Simulation summary

Calculations on ordered Zr0.5Ti0.5O2 (110) in I41md (4.7 Å film) with r2SCAN yield an electron affinity χ of 3.78 eV. With HSE06, we obtain for Lu substituting for Sc in Sc2NO in R-3m (1 in 26) a substitution energy E_sub of 0.69 eV. With HSEsol+SOC, we obtain for Cs2OsO2F4 in C2/m a calculated energy gap of 3.18 eV. With PBEsol, we obtain for Cd2HgSeTe2 in Cm an isotropic shear modulus μ (Hill approximation) of 14.21 GPa, a Young's modulus E in the Hill approximation of 38.52 GPa, a Poisson's ratio from the Hill-averaged bulk and shear moduli of 0.356, a longitudinal sound velocity v_l (polycrystalline) of 3.116 km/s, a v_t (polycrystal) of 1.475 km/s and an elastic Debye temperature θ_D of 155.3 K. Calculations on a neutral lanthanum monovacancy (V_{La}) (next to 10 Mg and 3 Pt) in Mg4La2PtCu in Amm2 (32-atom cell) with PBEsol yield a near-Fermi-level density of states (DOS, window half-width ≈ 0.4 eV) of 0.589 states/eV per atom. With DSH, we obtain for Ga2S2Se in I41md a calculated energy gap of 4.13 eV. With r2SCAN, we obtain for SrNiO3 (001) in Pnma (10.7 Å film) a near-Fermi-level density of states (DOS, window half-width ≈ 0.2 eV) of 0.347 states/eV per atom. With LDA, we obtain for Mg2Au2Ag in P4/mbm (remark: doubtful) a near-Fermi-level density of states (DOS, window half-width ≈ 0.4 eV) of 0.288 states/eV per atom. With r2SCAN, we obtain for a neutral iodine monovacancy (V_{I}) in K2FeO6I in Fm-3m (40-atom cell) (remark: not the ground state) a mean outward NN displacement Δr around the defect of 0.362 Å and a maximum atomic displacement in the host lattice of 0.362 Å. Calculations on Y2PtZn5 in P21/m with vdW-DF3-opt1 yield a near-Fermi-level density of states (DOS, window half-width ≈ 0.4 eV) of 0.500 states/eV per atom. With r2SCAN, we obtain for the (010) surface of Na2Cu2CrTe4 in C2/m (4.0 Å film) an average nearest-neighbor distance of 2.620 Å, a z_max − z_min of the slab's atomic positions of 4.288 Å and a shortest interatomic distance d_min of 2.400 Å. With r²SCAN+rVV10, we obtain for La2PbI2 in P-3m1 a calculated lowest direct bandgap of 0.573 eV. With PBEsol, we obtain for Li4Si2TeSe4S in Cm a density of 3.361 g/cm^3, an average nearest-neighbor distance of 2.349 Å, a lattice parameter along the a axis of 7.098 Å, a lattice constant b of 12.14 Å, a lattice parameter c of 6.423 Å and a conventional-cell β of 93.03 °. Calculations on neutral antisite antimony on the gallium sublattice (Sb_{Ga}) (site 1 of 2) in ordered In0.5Ga0.5Sb in R3m (32-atom cell, from the pure elements) with PBEsol yield a formation energy E_f of 1.35 eV. With PBEsol, we obtain for antimony on the vanadium site (Sb_{V}) in HfV2O6 in C2/m (1 in 6) a total magnetization of the cell of 4 μB and a largest local magnetic moment (spin contribution) of 0.670 μB. Calculations on TaW2 (001) in C2/m (6.1 Å film) with PBEsol yield a workfunction of 3.98 eV. Calculations on a thin (010)-oriented layer of Pt5In (about 12 Å thick, with Ag for the outermost Pt) with PBEsol yield a workfunction of 4.34 eV. Calculations on Mg3AgIn in Pm-3m with HSEsol yield a near-Fermi-level density of states (DOS, window half-width ≈ 0.4 eV) of 0.292 states/eV per atom. Calculations on ScNiC2 in P4/nmm with LDA (remark: doubtful: it includes the strain energy of another functional's geometry) yield a heat of formation of -0.37 eV/atom. With optPBE-vdW, we obtain for phosphorus on the arsenic site (P_{As}) in Zr3CAs in Cmcm (1 in 6) (remark: doubtful: it includes the strain energy of another functional's geometry) a substitution energy E_sub of -0.43 eV. With HSE06, we obtain for bromine on the oxygen site (Br_{O}) (site 2 of 4) in SiO2 in Cc (1 in 24) a mean distance between the dopant and its 2 nearest neighbours of 2.457 Å and a volume change per atom of 3.372 %. With HSE06, we obtain for BeZn2S3 in Imm2 a calculated energy gap of 4.05 eV. With PET-OMat-S (machine-learned potential), we obtain for WMn2Ga in P4/mmm an elastic tensor component C44 of 94.58 GPa, a Poisson's ratio from the Hill-averaged bulk and shear moduli of 0.312, a longitudinal sound velocity v_l (polycrystalline) of 5.480 km/s, a v_t (polycrystal) of 2.864 km/s and an elastic Debye temperature θ_D of 405.7 K. With HSE06, we obtain for Sc5GeTe4 (110) in I4/m (12.9 Å film) (remark: doubtful: it includes the strain energy of another functional's geometry) a specific surface energy of 0.50 J m-2. With HSE06+D3, we obtain for a sheet of HRhS2 in Pmn21 (2 layers) a cleavage energy of 0.31 J m-2. Calculations on cerium on the scandium site (Ce_{Sc}) in 2H-ScCuO2 (1 in 8) with r2SCAN yield a total magnetization of the cell of 0.999 μB and a largest local magnetic moment (spin contribution) of 0.901 μB. Calculations on the (010) surface of CaAuInGa in Cmc21 (5.3 Å film) with r2SCAN yield an average nearest-neighbor distance of 2.821 Å, a z_max − z_min of the slab's atomic positions of 3.564 Å and a shortest interatomic distance d_min of 2.651 Å. Calculations on indium on the chromium site (In_{Cr}) in A15 Cr3Si (1 in 24) with rMS-RPBEl (remark: doubtful: it includes the strain energy of another functional's geometry) yield a substitution energy E_sub of 3.80 eV. Calculations on Ca2Pt2GaSn3 in Cm with r2SCAN yield an elastic Debye temperature θ_D of 242.8 K. Calculations on K2AuBr4 in P4/mmm with r2SCAN yield a near-Fermi-level density of states (DOS, window half-width ≈ 0.4 eV) of 0.306 states/eV per atom, an isotropic shear modulus μ (Hill approximation) of 7.12 GPa, a Young's modulus E in the Hill approximation of 18.12 GPa, an elastic tensor component C11 of 27.59 GPa, an elastic tensor component C12 of 9.15 GPa and an elastic tensor component C13 of 6.28 GPa. Calculations on Te substituting for Sn in antiperovskite Sr3SnO in Pm-3m (1 in 8) with r2SCAN yield a lattice parameter along the a axis of 5.142 Å, a mean distance between the dopant and its 12 nearest neighbours of 3.715 Å and a volume change per atom of -0.329 %. With HSE06, we obtain for sodium on the magnesium site (Na_{Mg}) in trirutile-type MgTa2O6 (1 in 4) a calculated max. energy gap near E_F of 4.183 eV and a calculated HOMO-LUMO gap of 0.000 eV. In the lab, undoped MgTa2O6 (P42/mnm) shows a band gap of 4.28 eV (absorption edge in optical transmission).